Computed values

With PBEsol, we obtain for the Mg-Hf compound Mg2Hf3 (space group P-3m1) a bulk modulus of 73 GPa. Calculations on Nb3Fe3Al2 (space group R-3m) with r2SCAN yield an energy of formation of -0.2 eV/atom. Calculations on RuMo17S36 (space group Amm2) with HSE06+D3 yield a density of 5.33 g/cm³ and an energy above competing phases of 50 meV/atom. Calculations on the (010) surface of YMoN3 (space group C2/c) with r2SCAN yield an ionization energy of 5.8 eV. Calculations on the barium gallium tantalum oxide Ba2GaTaO6 (space group P-3m1) with r2SCAN yield a volume of 14 Å³/atom. With rev-vdW-DF2, we obtain for TaOI2 (space group C2/m) a volume of 27 Å³/atom. Experimentally, TaOI2 (C2/m) has a volume of 26.61 Å³/atom (293 K, diffraction). Calculations on LiSn2O3(OH)3 (space group Cm) with r²SCAN+rVV10 yield a volume of 10 Å³/atom. Calculations on hydrogen at an interstitial site (H(i)) in β-lithium phosphate (space group Pmn21) with the study of a defect in HSE06 (with r²SCAN's lattice and size correction) yield a defect's donor level by HSE06, below the conduction-band bottom of 3.07 eV, a defect's acceptor level by HSE06, above the valence-band top of 4.96 eV, a defect's deepest level by HSE06, from the nearer band edge of 3.07 eV and a formation energy of interstitial H⁺ at the valence-band top, from H2 gas, by HSE06 of -1.70 eV. With HSE06, we obtain for barium triflate (space group C2/c) a computed band gap of 8.5 eV. With r2SCAN, we obtain for Gd3SiO5N (space group Cmc21) an energy of formation of -3.2 eV/atom. With r2SCAN, we obtain for TiAl2Ge (space group I4/mmm) an energy of formation of -0.4 eV/atom. Calculations on zirconium silicon telluride (space group P4/nmm) with r²SCAN+rVV10 yield a density of 6.12 g/cm³, a cohesive energy of 5.35 eV/atom and a states at Fermi level of 0.208 per eV per atom. In experiments on ZrSiTe (P4/nmm), the density is 6.309 g/cm³ (tetragonal, X-ray density from lattice parameters). With r2SCAN, we obtain for BaMg3GeN4 (space group I4/m) a density of 4.60 g/cm³, an energy above competing phases of 9 meV/atom and a cohesive energy of 4.22 eV/atom. With r2SCAN, we obtain for the titanium aluminum silicide TiAl2Si (space group P42/mmc) an energy of formation of -0.4 eV/atom. With r2SCAN, we obtain for the (0001) face of lithium borocarbide (space group P63/mmc) a surface energy of 1.2 J/m2. Calculations on Si7C7H (space group P-3m1) with r²SCAN+rVV10 yield a computed band gap of a free layer of 2.15 eV.